Within mBEEF, LiYS2 (I41/amd) (+1.6% biaxial strain in the (001) plane, other dimensions held) is found to have a calculated minimum direct band gap of 2.811 eV.

Ag$_{2}$ZnSnS$_{4}$ (Pc) was studied in PET-OMAD-S+D3(BJ) (machine-learned potential), where its Hill-averaged shear modulus G$_{H}$ equals 14.68 GPa, its E$_{Hill}$ equals 41.10 GPa, its VRH Poisson's ratio equals 0.400, its v$_{L}$ (polycrystal) equals 4.166 km s⁻¹, its shear sound speed (polycrystalline) equals 1.700 km s⁻¹ and its Debye temperature from elastic wave velocities equals 205.8 K.

Li$_{2}$BaAsP (I4mm) was studied in LDA, where its enthalpy of formation equals -1.0 eV/atom.

AgGaSTe (I2$_{1}$2$_{1}$2$_{1}$) was studied in evGW0@r2SCAN, where its calculated minimum direct band gap equals 1.628 eV.

Within MACE-MPA-0 (machine-learned potential), PdHgS2 (P3m1) is found to have a V/N of 21 Å^3/atom.

Within PBEsol, NiSbO2 (C2221) is found to have a lowest zone-center optical phonon frequency (negative if imaginary) of 71.69 1/cm.

Within optPBE-vdW, Y$_{5}$C (R$\bar{3}$m) is found to have a calculated electronic band gap of 0.0 eV.

Within vdW-DF2, Sr$_{2}$Mn$_{2}$OSe$_{2}$F$_{2}$ (I4/mmm) is found to have a largest atomic spin magnetic moment of 4.164 Bohr magnetons.

Within PBEsol, RbVOBrCl$_{3}$ (P1) is found to have a D$_{calc}$ of 3.066 g/cm3, a mean NN distance of 2.234 Å, an a-axis lattice constant of 4.724 Å, a b-axis lattice constant of 6.333 Å, a length of lattice vector c of 6.952 Å and a mean shortest distance from Br to any other atom of 2.407 Å.

PbGaAlO$_{4}$ (P4/nbm) was studied in PBEsol, where its bulk elastic modulus equals 75 GPa.

MgBeGe$_{2}$P$_{4}$ (I$\bar{4}$) was studied in PET-OMAD-S (machine-learned potential), where its lowest zone-center optical phonon frequency (negative if imaginary) equals 109.9 1/cm.

Within SevenNet-0 (machine-learned potential), AlGeP (R3m) is found to have a V/N of 21 Å^3/atom.

HfCu$_{2}$ (P6/mmm) (biaxially strained by +0.75% in the (0001) plane) was studied in r2SCAN+SOC, where its DOS near E$_{F}$ (about ±0.2 eV) equals 0.458 states/eV per atom, its Fermi velocity averaged over the Fermi surface equals 4.629 10⁵ m/s and its average in-plane stress (tensile positive) equals 2.046 GPa.

Li2Au2TiS4 (I-42m) was studied in SG4 (remark: doubtful: it includes the strain energy of another functional's geometry), where its enthalpy of formation equals -0.8 eV/atom.

K$_{3}$AgO$_{2}$ (Ibam) was studied in PBEsol, where its enthalpy of formation equals -1.0 eV/atom.

Within LDA+SOC, Zn$_{2}$PtAg (P4/mmm) is found to have a DOS near E$_{F}$ (about ±0.2 eV) of 0.234 states/eV per atom.

Within r²SCAN, Al$_{2}$B$_{3}$N$_{5}$ (I$\bar{4}$m2) (remark: without LO-TO splitting) is found to have a highest-frequency Γ mode without LO–TO splitting of 1143 1/cm.

Within GW (G0W0 from r2SCAN), Be$_{2}$AsN$_{3}$ (Cmc2$_{1}$) is found to have a calculated electronic band gap of 5.5 eV.

Within r²SCAN, AlPtNiZn (I-4m2) is found to have a room-temperature resistivity of 5 μΩ cm.

Within r2SCAN+D3(BJ)-ATM, NbOClBr$_{2}$ (C2) ([100] axis strained uniaxially by -1.6%) is found to have a V/N of 25 Å^3/atom.

TlGaF$_{4}$ (P4/mmm) (fixed CsGaF$_{4}$ cell) was studied in HSE06, where its mean distance between the thallium site and the 8 closest atoms equals 3.108 Å.

Within MACE-MPA-0 (machine-learned potential), Hf$_{3}$ZrSb$_{2}$ (C2/m) is found to have a highest zone-center phonon frequency of the computed cell of 211.7 1/cm and a mixing enthalpy with respect to I4/mmm Zr$_{2}$Sb and I4/mmm Hf$_{2}$Sb of 18.74 meV/atom.

Ag$_{2}$Al (Cm) was studied in r²SCAN, where its V/N equals 17 Å^3/atom.

Within HSE03, C54 TiGe$_{2}$ (Fddd) (biaxially strained by +0.5% in the (001) plane) is found to have a V/N of 16 Å^3/atom. As measured, unstrained TiGe2 (Fddd) has a volume of 15.97 Å³/atom (diffraction).

SrBi$_{2}$S$_{6}$ (P$\bar{3}$1m) (under uniaxial strain of +2% in the [1$\bar{1}$00] direction, other dimensions fixed) was studied in SevenNet-l3i5 (machine-learned potential), where its elastic strain energy equals 1.840 meV/atom and its uniaxial stress σ (positive in tension) equals 1.035 GPa.

Within r2SCAN+rVV10, β-KrF$_{2}$ (under 1 GPa pressure) is found to have an a-axis lattice constant of 4.418 Å, a length of lattice vector c of 5.611 Å, a D$_{calc}$ of 3.693 g/cm3, a mean NN distance of 1.896 Å, a d$_{min}$(Kr–first shell) of 1.896 Å and a maximum first-shell Kr–neighbour separation r$_{max}$ of 1.896 Å. Experiment gives KrF2 (P42/mnm) at ambient pressure a = 4.585, c = 5.827 Å (193 K). Experiment gives KrF2 (solid) at ambient pressure a density of 3.24 g/cm³.

Ba$_{4}$PI$_{4}$Br (C2/m) (biaxially strained by -1.6% in the (100) plane) was studied in revPBE0, where its calculated electronic band gap equals 3.1 eV.

TiRh$_{2}$Ge$_{2}$ (Fmmm) was studied in LDA, where its DOS near E$_{F}$ (about ±0.4 eV) equals 0.697 states/eV per atom.

Within PET-OMAD-S (machine-learned potential), MgTaRu$_{2}$ (Fm$\bar{3}$m) (remark: without LO-TO splitting) is found to have a highest-frequency Γ mode without LO–TO splitting of 328 1/cm.

wurtzite AlAs (P6$_{3}$mc) ([0001] axis strained uniaxially by +2.4%) was studied in EV93, where its calculated electronic band gap equals 1.9 eV. As measured, unstrained AlAs (zincblende, F-43m) has a band gap of 2.23 eV (0 K).

Within PET-MAD-S 1.6 (machine-learned potential), RbNa$_{2}$As (Fm$\bar{3}$m) is found to have a v$_{L}$ (polycrystal) of 3.404 km s⁻¹, a shear sound speed (polycrystalline) of 1.808 km s⁻¹ and a Debye temperature from elastic wave velocities of 201.9 K.

La$_{2}$FeZnO$_{6}$ (R$\bar{3}$) (under 15 GPa pressure) was studied in PBEsol, where its V/N equals 11 Å^3/atom.